Computed values

| Formula | Symmetry | Case | Theory | Remark | Formation energy from the elements [eV/atom] | observed |
|---|---|---|---|---|---|---|
| Al2AsBi | R3m, #160 | - | MACE-MPA-0 (machine-learned potential) | - | -0.1 | - |
| MnFe2Co2Ni7 | P2/m, #10 | - | r2SCAN | - | -0.1 | - |
| RuIrCo | P3m1, #156 | - | PBE | doubtful: it includes the strain energy of another functional's geometry | 0.1 | - |
| TiCu | P-6m2 | - | LDA | doubtful: it includes the strain energy of another functional's geometry | 0.1 | TiCu (P4/nmm): formation enthalpy = -22.25 kJ/mol (calorimetry) |
| Ti4AlSi3 | Pm, #6 | - | PBEsol | - | -0.7 | - |
| HgZrS3 | R-3c, #167 | - | PBE | - | -0.9 | - |
| SnPt2Se6 | - | 2D form | PBE | - | -0.4 | - |
| TiV3Co2Pd2Si4 | Pm | - | PBEsol | - | -0.7 | - |
| In5GaPSbAs4 | Cm, #8 | - | SevenNet-l3i5 (machine-learned potential) | - | -0.2 | - |
| ε-tantalum(III) nitride | P-62m, #189 | - | PBEsol | - | -1.3 | TaN (hexagonal): formation enthalpy = -251 kJ/mol (298 K) |
| Cu2Al3 | P-3m1 | - | PBE | - | -0.2 | - |
| Pb2Be2MgS5 | C2/m, #12 | - | r2SCAN | doubtful: it includes the strain energy of another functional's geometry | -0.8 | - |
| ordered InSe0.25S0.75 | Pm-3m, #221 | - | r2SCAN | - | -0.5 | - |
| Rh2Sn | Pnma | - | PET-OMAD-S (machine-learned potential) | - | -0.4 | - |
| ordered In0.75Al0.25P | Cm, #8 | - | PBEsol | doubtful: it includes the strain energy of another functional's geometry | -0.3 | - |
| Pt6NiIrSi8 | Cm | - | PBEsol | - | -0.7 | - |
| titanium monosilicide | Cmmm, #65 | - | PET-OMat-S (machine-learned potential) | - | -0.5 | TiSi (Pnma): formation enthalpy = -159 kJ/mol |
| gallium monoarsenide | - | - | LDA | doubtful: it includes the strain energy of another functional's geometry | -0.3 | formation enthalpy = -17 kcal/mol (298 K) |
| ordered Cd0.25Zn0.75S0.75Se0.25 | R3m, #160 | - | r2SCAN | - | -0.9 | - |
| LiMgFe4O8 | F-43m | - | r2SCAN | not the ground state; doubtful: it includes the strain energy of another functional's geometry | -1.8 | - |
| tribarium silicate | I4/mcm, #140 | - | PBEsol | - | -3.0 | - |
| Si2CGe | P3m1 | - | PBEsol | - | 0.3 | - |
| MgHg3S2O2 | P3m1 | - | PBE | - | -0.5 | - |
| Zr3CN2 | P21/m, #11 | - | PET-OMat-S (machine-learned potential) | - | -1.6 | - |